{"compound": "Ba2SrTi3O9", "space_group": "P3m1, trigonal", "system": "uniaxial strain ∥ [1-100]: +2%", "method": "rigid-ion Morse (force field)", "remark": "doubtful", "V/N [Å^3/atom]": 12.7}
{"compound": "Ta3Ru2Al3", "space_group": "Pmm2, orthorhombic", "method": "revTPSS", "V/N [Å^3/atom]": 15.4}
{"compound": "ordered In0.5Ga0.5", "space_group": "R-3m, rhombohedral", "method": "DFT (PBE)", "remark": "doubtful", "density of states within about 0.2 eV of the Fermi energy [states/eV per atom]": 0.382, "mean Fermi speed [10⁵ m/s]": 13.46}
{"compound": "MoCrC2", "space_group": "P6_3/mmc, hexagonal", "method": "DFT (PBEsol)", "a-axis lattice constant [Å]": 2.796, "c lattice constant [Å]": 10.87, "mass per unit volume [g/cm³]": 7.761, "mean nearest-neighbour (NN) spacing [Å]": 2.075, "shortest C–neighbor distance in the first coordination shell [Å]": 2.038, "longest C–neighbour distance in the first coordination sphere [Å]": 2.186}
{"compound": "willemite-II silicon nitride", "space_group": "I-43d, cubic", "system": "uniaxial strain ∥ [001]: +2.4%", "method": "DFT (PBEsol)", "remark": "doubtful", "harmonic mean of the directional hole effective masses [m_0]": 1.302}
{"compound": "ordered W0.6Mo0.4N", "space_group": "Cm, monoclinic", "system": "biaxial ε∥ = -1%, (100) plane", "method": "DFT (PBEsol)", "V/N [Å^3/atom]": 9.9}
{"compound": "LiAu", "space_group": "Pm-3m", "system": "on the lattice of LiHg", "method": "DFT (r2SCAN)", "density of states within about 0.2 eV of the Fermi energy [states/eV per atom]": 0.205, "elastic tensor component C11 [GPa]": 14.97, "elastic tensor component C12 [GPa]": 20.87, "elastic tensor component C44 [GPa]": 22.73}
{"compound": "Si5C3Ge2", "space_group": "Imm2, orthorhombic", "system": "uniaxial strain ∥ [001]: +3%", "method": "DFT (PBE)", "density of states within about 0.2 eV of the Fermi energy [states/eV per atom]": 0.153, "strain energy [meV per atom]": 5.001, "uniaxial stress σ (positive in tension) [GPa]": 4.001}
{"compound": "AlB3N4", "space_group": "P3m1", "system": "+1% biaxial strain in the (11-20) plane", "method": "r²SCAN+D4", "theoretical direct gap Eg,dir [eV]": 5.289}
{"compound": "GaSb (gallium antimonide)", "space_group": "Pa-3, cubic", "method": "PBE+D3(BJ)", "formation energy from the elements [eV atom⁻¹]": -0.05, "experiment": "GaSb (F-43m): formation enthalpy = -41.8 kJ/mol (298 K)"}
{"compound": "Y2ScGaN4", "space_group": "P2/m, monoclinic", "method": "DFT (r2SCAN)", "V/N [Å^3/atom]": 12.6}
{"compound": "BaSc2Zr", "space_group": "P-6m2, hexagonal", "method": "DFT (PBEsol)", "mass per unit volume [g/cm³]": 4.739, "mean nearest-neighbour (NN) spacing [Å]": 3.178, "a-axis lattice constant [Å]": 3.381, "c lattice constant [Å]": 11.27, "average of the 12 shortest interatomic distances from the Sc site [Å]": 3.408}
{"compound": "ordered AlP0.5As0.5", "space_group": "R3m, rhombohedral", "method": "HSE06@PBE", "theoretical energy band gap [eV]": 2.06}
{"compound": "L10 NiCu", "method": "DFT (r2SCAN)", "V/N [Å^3/atom]": 10.9}
{"compound": "LuCu2Si2", "space_group": "I4/mmm, tetragonal", "system": "at the lattice parameters of CaCu2Si2", "method": "DFT (PBEsol)", "product of resistivity and electron mean free path along the c direction [10⁻¹⁶ Ω m²]": 12.97}
{"compound": "Mn3PtCo2Sb3", "space_group": "P3m1, trigonal", "method": "DFT (r2SCAN)", "remark": "doubtful: it includes the strain energy of another functional's geometry", "formation energy from the elements [eV atom⁻¹]": -0.29}
{"compound": "Sr2ZrTiO6", "space_group": "I4/m, tetragonal", "system": "uniaxial strain ∥ [110]: -1.5%", "method": "DFT (r2SCAN)", "remark": "doubtful", "harmonic mean of the directional hole effective masses [m_0]": 1.990}
{"compound": "zinc metasilicate ilmenite", "method": "DFT (r2SCAN)", "remark": "doubtful: it includes the strain energy of another functional's geometry", "total energy with respect to the Ibam structure [meV per atom]": 70.07}
{"compound": "SmLa", "space_group": "R-3m, rhombohedral", "method": "SevenNet-0 (machine-learned potential)", "bulk elastic modulus [GPa]": 30}
{"compound": "ZnSnO3 (zinc metastannate)", "space_group": "R32, rhombohedral", "method": "rigid-ion Morse (force field)", "V/N [Å^3/atom]": 11.1}
{"compound": "GaN (gallium nitride)", "system": "uniaxial strain ∥ [1-100]: +1%", "method": "WC", "theoretical direct gap Eg,dir [eV]": 1.749, "experiment": "unstrained GaN (wurtzite, P63mc): band gap = 3.39 eV (298 K)"}
{"compound": "GaSbSe2Te", "space_group": "R3m, rhombohedral", "method": "PBE+D3(BJ)", "V/N [Å^3/atom]": 25.4}
{"compound": "hexagonal diamond silicon", "space_group": "P6_3/mmc, hexagonal", "method": "DFT (PBEsol)", "theoretical direct gap Eg,dir [eV]": 0.963, "experiment": "Si (diamond, Fd-3m): smallest direct gap = 3.35 eV (0 K, at zone centre)"}
{"compound": "SnZnSSe", "space_group": "P-6m2, hexagonal", "method": "rev-vdW-DF2", "V/N [Å^3/atom]": 29.8}
{"compound": "Mn2Fe3Pt4Ni3", "space_group": "Amm2, orthorhombic", "system": "uniaxial strain ∥ [001]: +3%", "method": "DFT (PBE)", "magnetic moment [μB/atom]": 1.61}
{"compound": "Li2O", "space_group": "Fm-3m", "method": "LAK", "V/N [Å^3/atom]": 7.8, "experiment": "volume = 8.19 Å³/atom (diffraction)"}
{"compound": "BaAg2Se2", "space_group": "I4/mmm, tetragonal", "system": "biaxial ε∥ = +2%, (001) plane", "method": "PBE+D4", "V/N [Å^3/atom]": 24.8}
{"compound": "ZrWSi4", "space_group": "F222, orthorhombic", "system": "at the lattice parameters of TiWSi4", "method": "DFT (PBE)", "D(EF) [states/eV per atom]": 0.285}
{"compound": "Li2CaGeO4 (lithium calcium germanate)", "space_group": "I-42m, tetragonal", "system": "biaxial ε∥ = -1%, (001) plane", "method": "PW91", "strain energy [meV per atom]": 0.948, "mean in-plane normal stress in the tension-positive convention [GPa]": -1.309}
{"compound": "hexagonal Mg2Ni", "space_group": "P6222", "system": "at 20 GPa", "method": "DFT (PBE)", "theoretical energy band gap [eV]": 0.00}
{"compound": "PdCoGaAl", "space_group": "P4mm", "system": "at 6 GPa", "method": "DFT (PBEsol)", "theoretical energy band gap [eV]": 0.00}
{"compound": "V5Ge3", "space_group": "I4/mcm, tetragonal", "system": "at the lattice parameters of Mo5Ge3", "method": "DFT (PBE)", "theoretical energy band gap [eV]": 0.00, "experiment": "unstrained V5Ge3 (I4/mcm): band gap = 0 eV (metallic, no gap)"}